First-principles data

When lithium cadmium borate (LiCdBO$_3$) (P-1) is calculated with HSE06, the calculated energy gap is 4.21 eV.

We ran r2SCAN on CaZn2Ge2 (I4/mmm) and found that its heat of formation is -0.37 eV atom⁻¹.

We ran r2SCAN+rVV10 on SnBiLiTe$_3$ (Imm2) and found that its shear modulus μ is 23 GPa and its Young's modulus is 58 GPa.

We ran r2SCAN+rVV10 on Sn$_2$BeCaAs$_4$ (I-4) and found that its phonon thermal conductivity κ$_{ph}$ in the direction where it is highest, from the Boltzmann equation with r2SCAN at room temperature is 2.21 W m⁻¹ K⁻¹.

We ran r2SCAN+rVV10 on Sc2AgSi2 (P4/mbm) and found that its D$_{calc}$ is 4.78 g/cc, its decomposition energy (negative if stable) is 36 meV per atom, its cohesion energy is 4.92 eV atom⁻¹ and its density of states at the Fermi energy is 0.50 per eV per atom.

When Ga$_4$HgAs$_4$Se (R3m) (start: r²SCAN) is calculated with GW (G0W0@r2SCAN), the calculated energy gap is 0.99 eV.

We ran Ziman's formula (on r2SCAN's electron-phonon coupling, with PBEsol's spin-orbit correction) on ordered Hf$_{0.5}$Zr$_{0.5}$C (R-3m) (spin-orbit: if heavy) and found that its temperature coefficient of the phonon-limited resistivity at room temperature (r2SCAN, with any spin-orbit correction) is 0.508 % per K.

We ran HSE06 on SnZr$_3$O$_8$ (P-43m) and found that its heat of formation is -3.07 eV atom⁻¹.

When SnCdRb$_2$Te$_4$ (I-42m) is calculated with r2SCAN, the bulk modulus B$_0$ is 17 GPa.

We ran HSE06 on Cu3TaTe2Se2 (Cmm2) and found that its calculated energy gap is 1.96 eV.

When chalcopyrite SnMgAs$_2$ (I-42d) (carriers: electrons) is calculated with HSE06 with spin-orbit coupling where it matters, over all directions, the electron effective mass is 0.10 mₑ.

When La2NiOsO6 (R-3) is calculated with r2SCAN, the net magnetic moment μ is 0.00 μB per atom.

When 2H-barium nickelate (P6$_3$/mmc) is calculated with r2SCAN, the r2SCAN high-frequency relative permittivity is 5.56.

We ran PBEsol on Nd3MnBi5 (P63/mcm) and found that its D$_{calc}$ is 10.22 g/cc, its decomposition energy (negative if stable) is 125 meV per atom and its density of states at the Fermi energy is 0.51 per eV per atom.

When Bi$_2$Sr$_2$S$_5$ (P-3m1) is calculated with r2SCAN+rVV10, the r2SCAN-BTE κ$_l$ ∥ a at room temperature is 3.25 W m⁻¹ K⁻¹, the κ$_L$ along b at room temperature (r2SCAN, phonon BTE) is 3.25 W m⁻¹ K⁻¹, the κ$_L$,c(300 K) from DFT (r2SCAN) + phonon BTE is 0.94 W m⁻¹ K⁻¹, the phonon mean free path at 50% cumulative lattice thermal conductivity at room temperature (BTE, r2SCAN) is 15.9 nm, the average LTC at room temperature excluding isotope scattering, from r2SCAN Boltzmann transport calculations is 2.48 W m⁻¹ K⁻¹ and the r2SCAN BTE 4ph share of heat-carrying phonon scattering at room temperature is 9.2 %.

We ran r2SCAN on trinickel silicide (Ni$_3$Si) (Pm-3m) and found that its r2SCAN electron-phonon resistivity at room temperature in the lowest-resistivity direction is 36.36 μΩ cm, its r2SCAN electrical resistivity anisotropy ratio (max/min) is 1.00, its phonon-limited resistivity at 77 K from the Ziman formula (r2SCAN) is 5.07 μΩ cm, its r2SCAN phonon-limited TCR at room temperature is 0.375 % per K, its Drude relaxation time at room temperature (r2SCAN) is 34.7 fs and its unscreened plasma frequency ω$_p$ from the r²SCAN functional is 1.97 eV.

When the (110) surface of alpha-cadmium diphosphide is calculated with r2SCAN+rVV10, the specific surface energy is 0.74 J m⁻².

When γ-Nb4N3 (I4/mmm) is calculated with r2SCAN, the r2SCAN resistivity of a square wire of width 8 nm at room temperature, including any spin-orbit correction is 45.8 μΩ cm, the Drude relaxation time at room temperature (r2SCAN, with any spin-orbit correction) is 4.5 fs, the electron-phonon resistivity at 77 K in the Ziman approximation is 5.25 μΩ cm, the r2SCAN plasma energy including any spin-orbit correction is 5.51 eV, the temperature coefficient of the phonon-limited resistivity at room temperature (r2SCAN, with any spin-orbit correction) is 0.382 % per K and the maximum-to-minimum directional resistivity ratio from r2SCAN with any spin-orbit coupling correction is 1.30.

When zinc-blende GaAs (F-43m) is calculated with HSEsol, the average volume per atom is 22.3 Å³ per atom. In the lab, GaAs (F-43m) shows a volume of 22.59 Å³/atom (diffraction).

We ran r2SCAN+rVV10 on MgHgTe2 (R3m) and found that its net magnetic moment μ is 0.00 μB per atom.

When Sn$_9$TiO$_{20}$ (C2/m) is calculated with HSE06 with independent particles, at long wavelengths, the Δn(ω→0) (IPA on HSE06 bands) is 0.100 and the static refractive index (HSE06, independent-particle approximation) is 1.95.

When the (100) surface of LiYMo2O8 (I-4) is calculated with r2SCAN, the specific surface energy is 0.88 J m⁻².

We ran r2SCAN on ordered Ga$_{0.5}$Al$_{0.5}$Sb (R3m) and found that its maximum over directions of the r2SCAN lattice thermal conductivity (LTC) at room temperature is 42.22 W m⁻¹ K⁻¹.

When the (111) surface of GdAu (Pm-3m) is calculated with r2SCAN, the specific surface energy is 1.10 J m⁻².

When NaAl2Ge2 (P63/mmc) is calculated with r2SCAN, the heat of formation is -0.13 eV atom⁻¹.

We ran r2SCAN on Ti2NiBe3 (R-3m) and found that its largest local moment is 0.74 μB, its spontaneous magnetization is 0.35 T, its spin polarization ratio at the Fermi energy (absolute value) is 27 % and its FM stabilisation energy against the most favourable competing order is 32 meV per magnetic atom.

We ran r2SCANh on Be$_2$Ge$_2$AsP$_3$ (C2) and found that its net magnetic moment μ is 0.00 μB per atom.

When rocksalt radium sulfide is calculated with time-dependent LDA, the position of the main maximum of −Im(1/ε) in TD-DFT is 22.7 eV.

We ran r2SCAN on Tl$_2$Te$_3$O$_7$ (P-1) and found that its average volume per atom is 18.5 Å³ per atom.

When the (100) surface of TeSe$_2$ (C2) is calculated with r2SCAN+rVV10, the ionisation energy is 5.29 eV.

We ran r2SCAN on D03 Co$_3$Fe and found that its width of the photon-energy interval showing hyperbolic behaviour is 0.00 eV, its CIELAB chroma C*$_{ab}$ is 5, its CIE 1976 lightness (L*) is 79, its CIELAB red–green component is -3, its b* value is 5 and its smallest principal value of ħω_p is 8.13 eV.

When Pt$_3$BaSi (P4mm) is calculated with the Boltzmann equation for a metal (r2SCAN, scaled by Ziman's formula, with PBEsol's spin-orbit correction), the Ziman resistivity ρ$_e$-ph at T = 77 K (r²SCAN plus SOC correction, if any) is 3.34 μΩ cm.